{"formula": "TiMoS₃Se", "sg": "P3m1, No. 156", "xc": "HSE06+D3(BJ)", "volume [Å³/atom]": 17.8}
{"formula": "Ti₃Mo", "sg": "Cmcm, No. 63", "xc": "PET-OMAD-S (machine-learned potential)", "volume [Å³/atom]": 15.9}
{"formula": "B₃As₂Sb", "sg": "I-4m2, No. 119", "case": "under an applied pressure of 5 GPa", "xc": "rMS-RPBEl", "volume [Å³/atom]": 14.8}
{"formula": "ordered GaSe₀.₅S₀.₅", "sg": "R3m, No. 160", "case": "uniaxially strained by +0.5% along [1-100]", "xc": "SevenNet-l3i5+D3(BJ) (machine-learned potential)", "volume [Å³/atom]": 23.0}
{"formula": "ScMoSnN", "sg": "P-3m1, No. 164", "xc": "HSE12+SOC", "volume [Å³/atom]": 15.6}
{"formula": "Au₂Zn₃", "sg": "P-3m1, No. 164", "xc": "hybrid DFT (HSE06)", "volume [Å³/atom]": 17.6}
{"formula": "ordered Cd₀.₆Hg₀.₄Se₀.₄Te₀.₆", "sg": "R3m, No. 160", "xc": "Stillinger-Weber (force field)", "volume [Å³/atom]": 31.3}
{"formula": "B1 ZnO", "lab value": "ZnO (P63mc): volume 11.90 Å³/atom (293 K, diffraction)", "xc": "SCAN+rVV10", "volume [Å³/atom]": 9.7}
{"formula": "WAg₂Cu", "sg": "Pmmm, No. 47", "xc": "DFT (r2SCAN)", "volume [Å³/atom]": 15.4}
{"formula": "In₇Pb₂", "sg": "P-31m, No. 162", "xc": "PET-OMat-S (machine-learned potential)", "volume [Å³/atom]": 28.9}
{"formula": "Si", "sg": "Ia-3", "case": "-1% biaxial strain in the (111) plane", "lab value": "unstrained Si (Ia-3): volume 18.26 Å³/atom (diffraction)", "xc": "LAK", "volume [Å³/atom]": 18.4}
{"formula": "AuAl", "sg": "P4/nmm, No. 129", "xc": "OFR2", "volume [Å³/atom]": 16.6}